1. orthorhombic La2Rh3Sn5 (Ibam): DFT-r2SCAN vibrational free energy at 50 K 22 meV per atom, vibrational free energy at 100 K 16 meV per atom, vibrational free energy at 200 K -9 meV per atom, vibrational free energy at 298 K -45 meV per atom, vibrational free energy at 600 K -202 meV per atom, vibrational free energy at 1000 K -469 meV per atom
2. monoclinic Ag2Mo3Te3O16 (C2), valence-band holes: HSE06 + spin-orbit coupling (remark: The holes are so heavy that they may hop rather than move in bands, which the calculation assumes) S at carrier concentration 1e+18 cm⁻³ and T = 900 K 786 μV K⁻¹, S at carrier concentration 1e+19 cm⁻³ and T = 900 K 587 μV K⁻¹, S at carrier concentration 1e+20 cm⁻³ and T = 900 K 389 μV K⁻¹, S at carrier concentration 1e+21 cm⁻³ and T = 900 K 189 μV K⁻¹
3. monoclinic Ba2SrUO6 (P21/c): DFT-r2SCAN hull distance 0.0 meV per atom, cohesive energy 6.18 eV atom⁻¹, D_calc 6.63 g cm⁻³, formation enthalpy with spin-orbit coupling -3.373 eV atom⁻¹; vs lab value: Ba2SrUO6 (perovskite type): formation enthalpy = -3257.3 kJ/mol (298.15 K, solution calorimetry)
4. monoclinic Cu2SiS3: DFT-r2SCAN maximum phonon wavenumber 581 1/cm, maximum longitudinal phonon frequency at the Gamma point 581 1/cm, average phonon wavenumber 243 1/cm, Debye temperature from the mean lattice vibrational frequency 466 K, largest frequency gap in the phonon band structure 46 1/cm, zero-point energy (ZPE) 45.2 meV per atom
5. orthorhombic ordered CaTe0.8S0.2 (Immm): r²SCAN+rVV10 average vibrational frequency of the calcium atoms 162 1/cm, average vibrational frequency of the tellurium atoms 97 1/cm, average vibrational frequency of the sulfur atoms 171 1/cm
6. MnI2 (P-3m1): r²SCAN+U+rVV10 mean Mn on-site force constant 58 N/m, mean I on-site force constant 58 N/m
7. BaYbSi4N7 (P63mc), at 300 K: DFT-r2SCAN lattice thermal conductivity κ_L in the a direction 11 W/(m·K), b-axis lattice thermal conductivity 11 W/(m·K), lattice thermal conductivity along [001] 14 W/(m·K)
8. monoclinic SrLaZnRuO6 (Pc), at T = 600 K: DFT-r2SCAN third-order force as a percentage of the second-order force for classical thermal displacements 22, percentage contribution of four-phonon processes to the scattering of heat-carrying phonons 14, percentage contribution of tunneling to thermal conductivity 36
9. RbVO2(SO4) (P212121): DFT-r2SCAN (remark: signs depend on the cell's orientation) second-harmonic generation coefficient d14 -0.60 pm/V
10. tetragonal Cu2InGaSe4 (I-4): r²SCAN + spin-orbit coupling (remark: The undoped crystal's own electrons and holes change the coefficient by 10 μV/K or more up to 10¹⁹ per cm³ at 600 K and up to 10²⁰ at 900 K, and the second set's often at heavier doping and lower temperature too. Those values, of which some even have their sign reversed, hang on the gap, and on giving electrons and holes the same relaxation time. r2SCAN usually makes a gap too narrow. HSE06 gives these bands a gap of 1.03 eV) σ_aa/τ at zero doping and T = 300 K 0.0072 ×10¹⁸ per Ω m s, σ_aa/τ at zero doping and T = 600 K 0.28 ×10¹⁸ per Ω m s, σ_aa/τ at zero doping and T = 900 K 1.1 ×10¹⁸ per Ω m s, intrinsic σ/τ along c at 300 K 0.0069 ×10¹⁸ per Ω m s, intrinsic σ/τ along c at 600 K 0.26 ×10¹⁸ per Ω m s, intrinsic σ/τ along c at 900 K 1.0 ×10¹⁸ per Ω m s
11. Ag(AsF6)F (Pnma): r²SCAN and HSE06 (remark: has imaginary modes) electronic contribution to the dielectric constant 2.46, ionic permittivity 2.28, refractive index n 1.57, birefringence Δn 0.381, sub-bandgap reflectance 0.049, optical polarizability 10.3 Å³ per formula unit
12. tetragonal LaIrP (I41md): PBEsol + spin-orbit coupling EPC constant λ 0.90, Σλ_ν/λ for the three lowest phonon branches (ν = 1–3) 29 %, T_c 6.8 K, T_c (anisotropic) 7.0 K, Tc (McMillan) 7.2 K, superconducting transition temperature from the Allen–Dynes formula 7.6 K; vs lab value: electron–phonon coupling constant = 0.67 (by McMillan's formula, review quoting the group's 2014 measurements), superconducting temperature = 5.3 K
13. CaNi2TeO6 (R3): r²SCAN+U rms vibrational amplitude of calcium along a single axis at T = 298 K 0.076 angstrom, rms vibrational amplitude of nickel along a single axis at T = 298 K 0.069 angstrom, rms vibrational amplitude of tellurium along a single axis at T = 298 K 0.054 angstrom, rms vibrational amplitude of oxygen along a single axis at T = 298 K 0.076 angstrom
14. tetragonal C8H8Br2CoN4 (I4122): r²SCAN+rVV10 vibrational free energy at 50 K 190 meV per atom, vibrational free energy at 100 K 189 meV per atom, vibrational free energy at 200 K 181 meV per atom, vibrational free energy at 298 K 170 meV per atom, vibrational free energy at 600 K 113 meV per atom, vibrational free energy at 1000 K 0.0 meV per atom
15. NaAlGe (P4/nmm): r²SCAN + spin-orbit coupling (remark: The undoped crystal's own electrons and holes change the coefficient by 10 μV/K or more up to 10²⁰ per cm³ at 300 K, up to 10²¹ at 600 K and up to 10²¹ at 900 K, and the second set's often at heavier doping and lower temperature too. Those values hang on the overlap, and on giving electrons and holes the same relaxation time. r2SCAN can close a real gap. HSE06 gives these bands no gap) intrinsic Seebeck coefficient at 300 K with DOS scattering -44 μV K⁻¹, intrinsic Seebeck coefficient at 600 K with DOS scattering -54 μV K⁻¹, intrinsic Seebeck coefficient at 900 K with DOS scattering -40 μV K⁻¹
16. Sr3As2 (Pnma): r²SCAN + spin-orbit coupling (remark: The undoped crystal's own electrons and holes change the coefficient by 10 μV/K or more up to 10¹⁸ per cm³ at 900 K, and the second set's often at heavier doping and lower temperature too. Those values hang on the gap, and on giving electrons and holes the same relaxation time. r2SCAN usually makes a gap too narrow. HSE06 gives these bands a gap of 1.38 eV) intrinsic Seebeck coefficient at 600 K with DOS scattering -896 μV K⁻¹, intrinsic Seebeck coefficient at 900 K with DOS scattering -550 μV K⁻¹
17. rhombohedral Ag6SbF12 (R-3): DFT-r2SCAN mean Ag on-site force constant 81 N/m, mean Sb on-site force constant 749 N/m, mean F on-site force constant 99 N/m
18. kesterite-type Ag2ZnGeSe4, electron carriers: HSE06 + spin-orbit coupling S at carrier concentration 1e+18 cm⁻³ and T = 600 K -321 μV K⁻¹, S at carrier concentration 1e+19 cm⁻³ and T = 600 K -145 μV K⁻¹, S at carrier concentration 1e+20 cm⁻³ and T = 600 K -47 μV K⁻¹
19. trigonal Ba4Ir2O9 (P-3m1), at T = 300 K: DFT-r2SCAN phonon frequency below which 50% of the heat is carried 47 1/cm, phonon frequency below which 90% of the heat is carried 142 1/cm
20. orthoferrite SmFeO3 (Pnma): r²SCAN+U vibrational free energy at 50 K 60 meV per atom, vibrational free energy at 100 K 58 meV per atom, vibrational free energy at 200 K 49 meV per atom, vibrational free energy at 298 K 32 meV per atom, vibrational free energy at 600 K -59 meV per atom, vibrational free energy at 1000 K -235 meV per atom
21. In2Te3 (Cc), holes: HSE06 + spin-orbit coupling maximum PF/τ at 300 K 3.1 ×10¹⁰ W/(m K² s), maximum PF/τ at 600 K 10 ×10¹⁰ W/(m K² s), maximum PF/τ at 900 K 18 ×10¹⁰ W/(m K² s)
22. chalcopyrite ZGP (I-42d): DFT-r2SCAN rms vibrational amplitude of zinc along a single axis at T = 0 K 0.045 angstrom, rms vibrational amplitude of germanium along a single axis at T = 0 K 0.039 angstrom, rms vibrational amplitude of phosphorus along a single axis at T = 0 K 0.047 angstrom
23. orthorhombic zirconium oxide (Pnma), at T = 600 K: DFT-r2SCAN grain-interior phonon thermal conductivity parallel to a at 100 nm grain size 4.2 W/(m·K), intragranular κ_lat along the b axis (grain size 100 nm) 6.3 W/(m·K), κ_L along c in a single 100 nm grain 5.6 W/(m·K)
24. monoclinic ordered Bi2Te2.5Se0.5 (C2/m): r²SCAN + spin-orbit coupling (remark: The undoped crystal's own electrons and holes change the coefficient by 10 μV/K or more up to 10²¹ per cm³ at 300 K, up to 10²¹ at 600 K and up to 10²¹ at 900 K, and the second set's often at heavier doping and lower temperature too. Those values, of which some even have their sign reversed, hang on the overlap, and on giving electrons and holes the same relaxation time. r2SCAN can close a real gap. HSE06 gives these bands no gap) intrinsic electrical conductivity in the most conductive direction divided by the relaxation time at 300 K 48 ×10¹⁸ per Ω m s, intrinsic electrical conductivity in the most conductive direction divided by the relaxation time at 600 K 54 ×10¹⁸ per Ω m s, intrinsic electrical conductivity in the most conductive direction divided by the relaxation time at 900 K 62 ×10¹⁸ per Ω m s, second-largest principal value of intrinsic σ/τ at 300 K 33 ×10¹⁸ per Ω m s, second-largest principal value of intrinsic σ/τ at 600 K 42 ×10¹⁸ per Ω m s, second-largest principal value of intrinsic σ/τ at 900 K 53 ×10¹⁸ per Ω m s
25. rhombohedral GaGeSe (R-3m), at T = 300 K: r²SCAN+rVV10 median heat-carrier speed in the least thermally conductive direction 1.3 km s⁻¹, τ_median of heat carriers along the axis of smallest κ 180 ps
26. rhombohedral silver bismuth selenide (R-3m): HSE06 + spin-orbit coupling equilibrium electron-hole pair density of the undoped crystal at 300 K 8.1e+15 cm⁻³, equilibrium electron-hole pair density of the undoped crystal at 600 K 1.2e+18 cm⁻³, equilibrium electron-hole pair density of the undoped crystal at 900 K 9.3e+18 cm⁻³
27. monoclinic trisodium borate (P21/c), electron carriers: r²SCAN + spin-orbit coupling S at carrier concentration 1e+18 cm⁻³ and T = 900 K -551 μV K⁻¹, S at carrier concentration 1e+19 cm⁻³ and T = 900 K -354 μV K⁻¹, S at carrier concentration 1e+20 cm⁻³ and T = 900 K -170 μV K⁻¹
28. cubic Rb2AgGaF6 (Fm-3m): DFT-r2SCAN maximum phonon wavenumber 545 1/cm, average phonon wavenumber 203 1/cm, Debye temperature from the mean lattice vibrational frequency 389 K, largest frequency gap in the phonon band structure 74 1/cm, zero-point energy (ZPE) 37.7 meV per atom, specific isochoric heat capacity c_v at T = 298 K 0.484 kJ/(kg K)
29. monoclinic Hg2ZnSe3 (Cc), valence-band holes: r²SCAN + spin-orbit coupling (remark: The undoped crystal's own electrons and holes change the coefficient by 10 μV/K or more up to 10¹⁹ per cm³ at 300 K, up to 10²⁰ at 600 K and up to 10²⁰ at 900 K, and the second set's often at heavier doping and lower temperature too. Those values, of which some even have their sign reversed, hang on the gap, and on giving electrons and holes the same relaxation time. r2SCAN usually makes a gap too narrow. HSE06 gives these bands a gap of 0.47 eV) S at carrier concentration 1e+18 cm⁻³ and T = 900 K -66 μV K⁻¹, S at carrier concentration 1e+19 cm⁻³ and T = 900 K 2 μV K⁻¹, S at carrier concentration 1e+20 cm⁻³ and T = 900 K 234 μV K⁻¹, S at carrier concentration 1e+21 cm⁻³ and T = 900 K 122 μV K⁻¹
30. tetragonal ordered CaSe0.5S0.5 (P4/mmm), at T = 600 K: DFT-r2SCAN grain-interior phonon thermal conductivity parallel to a at 100 nm grain size 4.2 W/(m·K), intragranular κ_lat along the b axis (grain size 100 nm) 4.2 W/(m·K), κ_L along c in a single 100 nm grain 3.4 W/(m·K)
31. monoclinic PtGe2Te2Se2 (C2/m), valence-band holes: HSE06 + spin-orbit coupling S at carrier concentration 1e+18 cm⁻³ and T = 600 K 231 μV K⁻¹, S at carrier concentration 1e+19 cm⁻³ and T = 600 K 395 μV K⁻¹, S at carrier concentration 1e+20 cm⁻³ and T = 600 K 210 μV K⁻¹, S at carrier concentration 1e+21 cm⁻³ and T = 600 K 60 μV K⁻¹
32. MgZnS2 (R3m), electrons: HSE06 + spin-orbit coupling S at carrier concentration 1e+18 cm⁻³ and T = 900 K -447 μV K⁻¹, S at carrier concentration 1e+19 cm⁻³ and T = 900 K -254 μV K⁻¹, S at carrier concentration 1e+20 cm⁻³ and T = 900 K -96 μV K⁻¹